{"compound": "ordered Ge0.1Si0.9", "space_group": "Imm2, No. 44", "method": "PET-OMAD-S (machine-learned potential)", "elastic Debye temperature θD [K]": 522.0}
{"compound": "ZnNiPtZr", "space_group": "I-4m2, No. 119", "method": "DFT (PBEsol)", "remark": "without LO-TO splitting", "highest phonon wavenumber at q = 0 (without LO–TO splitting) [1/cm]": 206}
{"compound": "Rb2KP", "space_group": "Fm-3m, No. 225", "method": "PBEsol+D3", "formation energy [eV atom⁻¹]": -0.17}
{"compound": "gallium monosulfide", "space_group": "R-3m, No. 166", "system": "-1% uniaxial deformation along [11-20]", "method": "r2SCAN+D3(BJ)", "average volume per atom [Å³/atom]": 21.4, "observed": "unstrained GaS (P63/mmc): volume 21.57 Å³/atom (diffraction)"}
{"compound": "ordered In0.5Ga0.5Sb0.5As0.5", "space_group": "P3m1, No. 156", "method": "MACE-MPA-0 (machine-learned potential)", "remark": "without LO-TO splitting", "highest phonon wavenumber at q = 0 (without LO–TO splitting) [1/cm]": 223}
{"compound": "BiRbFr2H2F4", "space_group": "I4/mmm, No. 139", "method": "N12", "theoretical bandgap [eV]": 2.30}
{"compound": "Ti4Ru4C3N", "space_group": "I4mm", "method": "PBEsol+DMFT", "theoretical bandgap [eV]": 0.00}
{"compound": "CsHSe3", "space_group": "P21", "method": "r2SCAN meta-GGA", "electron effective mass [m₀]": 0.83}
{"compound": "Hg2MgSeTe2", "space_group": "P3m1, No. 156", "system": "constrained to the CdHg2SeTe2 lattice", "method": "DFT-LDA", "theoretical bandgap [eV]": 0.00}
{"compound": "PdPtNi2V2", "space_group": "Pmm2, No. 25", "method": "r2SCAN meta-GGA", "d_max from Pd to its first coordination shell [Å]": 2.666}
{"compound": "AlAgAu2", "space_group": "R-3m, No. 166", "method": "DFT (PBEsol)", "theoretical bandgap [eV]": 0.00}
{"compound": "Ba3SrTa2O9", "space_group": "P-3m1", "system": "+2% biaxial strain in the (0001) plane", "method": "r2SCAN meta-GGA", "a-axis length [Å]": 6.081, "c lattice constant [Å]": 7.398, "crystallographic density Dx [g/cc]": 7.048, "average nearest-neighbor distance ⟨dNN⟩ [Å]": 2.195, "minimum first-shell distance around Ba [Å]": 2.952, "d_max from Ba to its first coordination shell [Å]": 3.046, "observed": "unstrained Ba3SrTa2O9 (P-3m1): a = 5.95, c = 7.47 Å (powder)"}
{"compound": "TiAuAgCs2S4", "space_group": "C222, No. 21", "system": "at p = 1 GPa", "method": "r2SCAN meta-GGA", "average volume per atom [Å³/atom]": 27.0}
{"compound": "AuS2I", "space_group": "C2221", "method": "BEEF-vdW", "lowest zone-center optical phonon frequency (negative if imaginary) [1/cm]": 20.79}
{"compound": "elemental sulfur", "space_group": "P3_221, No. 154", "method": "r2SCAN+D3(BJ)", "average volume per atom [Å³/atom]": 24.0, "observed": "S (Fddd): volume 25.76 Å³/atom (298 K, diffraction)"}
{"compound": "dimagnesium silicate", "space_group": "P-3m1, No. 164", "system": "biaxially strained by +3% in the (0001) plane, cell otherwise fixed", "method": "DFT (PBEsol)", "remark": "without LO-TO splitting", "highest phonon wavenumber at q = 0 (without LO–TO splitting) [1/cm]": 931, "observed": "unstrained Mg2SiO4 (spinel, Fd-3m): highest zone-centre phonon 837 cm⁻¹ (powder, micro-Raman)"}
{"compound": "NiPtIr2", "space_group": "Pmmm, No. 47", "method": "vdW-DF-C09", "theoretical bandgap [eV]": 0.00}
{"compound": "ordered Al0.75Ga0.25P0.5Sb0.5", "space_group": "Pm, No. 6", "method": "HSE06 hybrid DFT", "average distance from Al to its 4 nearest neighbors [Å]": 2.526, "average distance from Ga to its 4 nearest neighbors [Å]": 2.502}
{"compound": "ordered W0.5Mo0.5Ge0.5Si1.5", "space_group": "Amm2, No. 38", "method": "DFT (PBEsol)", "average volume per atom [Å³/atom]": 13.7}
{"compound": "V6PtGa", "space_group": "Pm-3", "method": "HSE06 hybrid DFT", "remark": "without LO-TO splitting", "highest phonon wavenumber at q = 0 (without LO–TO splitting) [1/cm]": 332}
{"compound": "ordered Cd0.2Mg0.8S0.8Se0.2", "space_group": "I-4m2, No. 119", "system": "ε_biax = -4.5% in the (110) plane", "method": "DFT (PBEsol)", "static k value": 7.3}
{"compound": "Zn4CaSe4Te", "space_group": "Imm2, No. 44", "method": "TM", "theoretical minimum direct energy gap [eV]": 1.241}
{"compound": "BaB2HfO6", "space_group": "R-3, No. 148", "method": "r2SCAN meta-GGA", "lowest zone-center optical phonon frequency (negative if imaginary) [1/cm]": 75.74}
{"compound": "Cd4Cl3FAt4", "space_group": "I-42m, No. 121", "method": "r2SCAN+D3(BJ)", "electron effective mass [m₀]": 0.13}
{"compound": "PtPdRb4H4", "space_group": "Cmmm, No. 65", "system": "constrained to the Cs4PdPtH4 lattice", "method": "HSE06 hybrid DFT", "theoretical minimum direct energy gap [eV]": 1.802}
{"compound": "BeMg3SeTeS2", "space_group": "Cm", "method": "DFT (PBEsol)", "static k value": 7.8}
{"compound": "ferroelectric lithium metatantalate", "system": "-3% uniaxial deformation along [0001]", "method": "MS1", "strain energy [meV atom⁻¹]": 7.522, "uniaxial tensile stress (negative in compression) [GPa]": -7.091}
{"compound": "Pt3PdS4", "space_group": "C2/m, No. 12", "method": "DFT (PBEsol)", "N(E) within ~0.2 eV of EF [states/eV per atom]": 0.473}
{"compound": "SrCl4", "space_group": "P-1", "method": "r2SCAN+D3(BJ)-ATM", "lowest zone-center optical phonon frequency (negative if imaginary) [1/cm]": 50.37, "⟨ε∞⟩": 3.355, "isotropically averaged refractive index n(λ → ∞)": 1.832}
{"compound": "RuZr2N3", "space_group": "P-3m1, No. 164", "method": "WC", "N(E) within ~0.2 eV of EF [states/eV per atom]": 0.366}
{"compound": "AlTiSc2N", "space_group": "P4/mmm, No. 123", "method": "DFT (PBEsol)", "remark": "without LO-TO splitting", "highest phonon wavenumber at q = 0 (without LO–TO splitting) [1/cm]": 582}
{"compound": "Mg2SSe", "space_group": "R-3m", "system": "-1% biaxial strain in the (0001) plane", "method": "HSE06 hybrid DFT", "theoretical bandgap [eV]": 2.84}